| Formula | Symmetry | Case | Theory | Remark | Result | lab value |
|---|---|---|---|---|---|---|
| triclinic NaInP2Se3S3 | P1, triclinic | at the lattice parameters of NaAlP2Se3S3 | LDA | - | calculated band gap 1.43 eV | - |
| rhombohedral Cs2AuF | R-3m, rhombohedral | - | SCAN | - | volume per atom 35.1 Å^3/atom | - |
| V6MoW3 | Amm2 | - | r2SCAN | - | volume per atom 14.2 Å^3/atom | - |
| cubic CaMg2La | Fm-3m, cubic | - | LDA | - | enthalpy of formation -0.10 eV/atom | - |
| triclinic AlClBr2 | P1, triclinic | - | HSE06+D3(BJ) | - | calculated band gap 5.14 eV | - |
| tetragonal Zn5Se4Te | I-4m2, tetragonal | biaxially strained by +2% in the (100) plane | r2SCAN | - | E(ε) − E(0) 6.897 meV/atom; average in-plane stress (σxx + σyy)/2 (tensile > 0) 2.276 GPa | - |
| tetragonal LuMo5 | P4/mmm, tetragonal | - | r2SCAN | - | second-order elastic constant C33 282.6 GPa; second-order elastic constant C44 78.34 GPa; Voigt-Reuss-Hill Poisson ratio ν_VRH 0.293; longitudinal wave speed cL in a polycrystal 5.350 km s⁻¹; vt (polycrystal) 2.897 km s⁻¹; θD from the mean sound velocity 374.6 K | - |
| Ga5AlN6 | Cmmm | - | r2SCAN | doubtful | lowest zone-centre optic mode frequency (negative when imaginary) 160.3 cm⁻¹ | - |
| orthorhombic TaAgInSn | Pmmm, orthorhombic | - | PBEsol | - | volume per atom 19.3 Å^3/atom | - |
| orthorhombic CaMgC4 | Cmmm, orthorhombic | - | LDA | - | calculated smallest direct gap 2.596 eV | - |
| rutile-type ZrO2 | P42/mnm | at 6 GPa | r2SCAN | - | volume per atom 12.5 Å^3/atom | ZrO2 (P21/c) at ambient pressure: volume = 11.88 Å³/atom (diffraction) |
| orthorhombic mercuric fluoride | Pnma, orthorhombic | +2% axial strain in the [100] direction | HSE06 | - | a-axis lattice constant 6.000 Å; cell length b 3.750 Å; length of lattice vector c 7.346 Å; ρ 9.590 g/cm3; average nearest-neighbor distance ⟨dNN⟩ 2.306 Å; shortest center-to-vertex distance in the F coordination polyhedron 2.293 Å | - |
| CsBaSrO6I | R3 | - | WC | - | calculated band gap 2.46 eV | - |
| cubic Ta3Pd | Pm-3n, cubic | - | HSE06 | - | density of states within about 0.2 eV of the Fermi energy 0.717 states/eV per atom; shear modulus (VRH average) 100.2 GPa; Hill-averaged Young's modulus 261.3 GPa; second-order elastic constant C11 435.4 GPa; second-order elastic constant C12 115.6 GPa; second-order elastic constant C44 72.58 GPa | - |
| Nb2TaMo3 | P4mm | - | HSEsol | - | density of states within about 0.2 eV of the Fermi energy 0.500 states/eV per atom | - |
| tetragonal ZrMn2As2 | I4/mmm, tetragonal | - | HSE06 | - | enthalpy of formation -0.41 eV/atom | - |
| tetragonal CaLaRu2Sn2 | P4mm, tetragonal | - | r2SCAN+SOC | - | enthalpy of formation -0.53 eV/atom | - |
| rhombohedral B2PSb | R3m, rhombohedral | biaxially strained by +4.5% in the (0001) plane | HSEsol | - | calculated smallest direct gap 1.471 eV | - |
| tetragonal FrNa2AsSe4 | I-42m, tetragonal | - | r2SCAN | without LO-TO splitting | ω_max(Γ) 288 cm⁻¹ | - |
| monoclinic aluminum niobate | P2/c, monoclinic | biaxially strained by -1% in the (100) plane | r2SCAN | - | E(ε) − E(0) 1.873 meV/atom; average in-plane stress (σxx + σyy)/2 (tensile > 0) -2.966 GPa | - |
| anti-ThCr2Si2-type Gd2BiO2 | - | biaxially strained by +1% in the (001) plane | HSE06 | - | volume per atom 21.2 Å^3/atom | - |
| hexagonal LaPdSi | P-6m2, hexagonal | -2.4% axial strain in the [1-100] direction | PBEsol | - | volume per atom 21.7 Å^3/atom | - |
| fct iron platinum | - | +1% axial strain in the [100] direction | r2SCAN | - | density of states within about 0.2 eV of the Fermi energy 0.629 states/eV per atom; average Fermi velocity 5.247 10⁵ m/s; spin polarization ratio near the Fermi energy -57.70 %; maximum site-projected spin moment 3.305 Bohr magnetons; E(ε) − E(0) 1.420 meV/atom; uniaxial stress (tension positive) 2.978 GPa | FePt (P4/mmm): ordered moment = 2.8 μB (for Fe, by neutron diffraction, on a bulk sample) |
| tetragonal Zn4SnSiO8 | I-4, tetragonal | - | AM05 | - | volume per atom 12.3 Å^3/atom | - |